DFT results

crystal  space group  case  method  remark  result  measured
GaAs  P63/mmc  on the lattice of AlAs  WC  -  computed band-gap energy 0.00 eV  unstrained GaAs (phase not stated): band gap = 1.42 eV (298 K, direct, high purity)
Hg₂SnTe₂Se₂  P2  at 6 GPa  HSE  -  computed lowest direct bandgap 0.752 eV  -
ZrPtAl  P6₃/mmc  -  r²SCAN  without LO-TO splitting  top zone-centre optical mode 326 cm^-1  -
ordered Sn₀.₁₂₅Si₀.₈₇₅  I4̄2m  -3% biaxial strain in the (001) plane, other dimensions held  GFN1-xTB (tight binding)  -  strain energy 27.05 meV atom⁻¹; direction-averaged in-plane stress σ_ip (positive for tension) -6.786 GPa  -
Zn7S4TeSe2  Cm  -  SevenNet-l3i5 (machine-learned potential)  -  bulk elastic modulus 62 GPa  -
K₄SeSO₆  P3m1  -1% biaxial strain in the (0001) plane  DFT-LDA  -  average volume per atom 16.7 Å^3/atom  -
zinc selenide (ZnSe)  P6₂22  -  optPBE-vdW  -  average volume per atom 21.7 Å^3/atom  ZnSe (F-43m): volume = 22.55 Å³/atom (diffraction)
LaYNi4In2  P-6m2  -  r²SCAN  -  phonon-induced electrical resistivity parallel to the basal plane at 300 K 18.44 μΩ cm; phonon resistivity ρ_ph parallel to c at T = 300 K 46.30 μΩ cm; electron-phonon mass enhancement parameter λ 0.372; 300 K electron mean free path 5.952 nm  -
ordered Mg₀.₅Zn₀.₅S  P3m1  +1% uniaxial strain along [1-100]  PET-MAD-S 1.6 (machine-learned potential)  -  average volume per atom 21.2 Å^3/atom  -
TiMoN  Imma  -  GGA-PBEsol  -  computed band-gap energy 0.00 eV  -
HfSe₂IBr  C2  -  r2SCAN+D3(BJ)  -  enthalpy of formation -1.23 eV/atom  -
Li2InAlSeS3  P1  -  GGA-PBEsol  -  longitudinal wave speed c_L in a polycrystal 4.534 km s⁻¹; polycrystalline transverse sound velocity 2.369 km s⁻¹; elastic Debye temperature θ_D 282.8 K  -
V₃Al  P4/mmm  -2.4% biaxial strain in the (100) plane  WC  -  lowest q = 0 optical phonon frequency ν_opt (minus sign if imaginary) 188.2 cm^-1  -
LaYPd2  Fm-3m  -  GGA-PBEsol  without LO-TO splitting  top zone-centre optical mode 137 cm^-1  -
TaRu₅  P4/mmm  -  PET-MAD-S 1.6 (machine-learned potential)  -  average volume per atom 14.3 Å^3/atom  -
ordered Hf₀.₅Zr₀.₅RuBi  P4̄m2  on the lattice of HfZrRu2Sb2  r²SCAN  -  electronic DOS in a window of about ±0.2 eV centered on the Fermi energy 1.165 states/eV per atom  -